First-principles data

When Na (Im-3m) is measured, the bulk modulus is 6.8 GPa (300 K). According to GGA-PBEsol, bcc sodium has a K0 of 8 GPa.
According to GGA-PBEsol, Ta2Re3 (R-3m) has a K0 of 315 GPa.
According to PET-MAD-S 1.6 (machine-learned potential), rhombohedral Y2ScInN4 (R-3m, rhombohedral) has a K0 of 167 GPa.
According to GGA-PBEsol, TiTaSi2 (R-3m) has a K0 of 144 GPa.
According to GGA-PBE, trigonal SrZn2As2 (P-3m1, trigonal) has a K0 of 55 GPa.
In the lab, KZnF3 (Pm-3m) shows a bulk modulus of 79.97 GPa (cubic perovskite, 295 K, adiabatic, from single-crystal elastic constants, ultrasonic pulse). According to PET-OMAD-S (machine-learned potential), perovskite KZnF3 (Pm-3m) has a K0 of 77 GPa.
According to DFT-LDA, antiperovskite Sc3InC has a K0 of 114 GPa.
According to GGA-PBEsol, PbSb2O6-type SrSb2O6 (P-31m) has a K0 of 98 GPa.
Measurements on PbTe (Fm-3m) at ambient pressure find a bulk modulus of 39.8 GPa. At the DFT-LDA level, rock-salt PbTe (Fm-3m) (at 3 GPa) shows a K0 of 63 GPa.
At the r²SCAN level, trigonal TaNbC (P-3m1, trigonal) (m/n superlattice, m = 2, n = 2) shows a K0 of 252 GPa.
Experimentally, SnO2 (rutile, P42/mnm) at ambient pressure has a bulk modulus of 218 GPa (K' fixed at 7). At the GGA-PBEsol level, cassiterite (tin dioxide) (at 6 gigapascals) shows a K0 of 221 GPa.
At the GGA-PBEsol level, tetragonal YScP2O8 (I-4m2, tetragonal) shows a K0 of 153 GPa.